First-principles data

crystal  space group  system  method  result  experiment
β-TeO₂  -  at 6 GPa  HSE06+D3  cell parameter a 4.991 angstrom; lattice parameter b 5.588 angstrom; lattice parameter c 11.76 angstrom; crystal density 6.463 g cm⁻³; mean nearest-neighbour distance 1.906 angstrom; d_min(Te–first shell) 1.899 angstrom  TeO2 (Pbca): a = 5.464, b = 5.607, c = 12.035 Å (diffraction, on the paper's own axes); TeO2 (orthorhombic, Pbca) at ambient pressure: density = 5.9 g/cm³ (298 K)
4H-ZnS  P63mc  +1.8% shear strain between [0001] and [1-100]  GGA-PBEsol  harmonic mean of the directional hole effective masses 0.422 m_e; strain energy 0.566 meV atom⁻¹; shearing stress (τ) 0.527 GPa  unstrained ZnS (phase not stated): hole mass = 0.59 m_e
KYHfTiO₆  F4̄3m  at 2 GPa  mBJ  computed band gap 3.30 eV  -
P₄S₃  R3̄m  -  r²SCAN+D3(BJ)  computed band gap 0.00 eV  -
FeNiSe  P3̄m1  -  SOGGA  589 nm reflectivity 49.78 %; refractive index at a wavelength of 589 nm 2.736; extinction coefficient at 589 nm 2.799; refractive index at a wavelength of 193 nm 1.853; extinction coefficient at 193 nm 1.691  -
Cs₂PbTe₂  Ibam  +1.2% biaxial strain in the (001) plane  HSE  atomic volume 52.8 Å^3/atom  -
CSe₂  P6₃/mmc  -  rVV10  heat of formation 1.57 eV atom⁻¹  -
Pb₂YNbO₆  C2/m  +1.6% biaxial strain in the (001) plane  HSE  cell parameter a 10.15 angstrom; lattice parameter b 5.937 angstrom; lattice parameter c 5.911 angstrom; crystal density 7.938 g cm⁻³; mean nearest-neighbour distance 2.138 angstrom; d_min(Y–first shell) 2.259 angstrom  -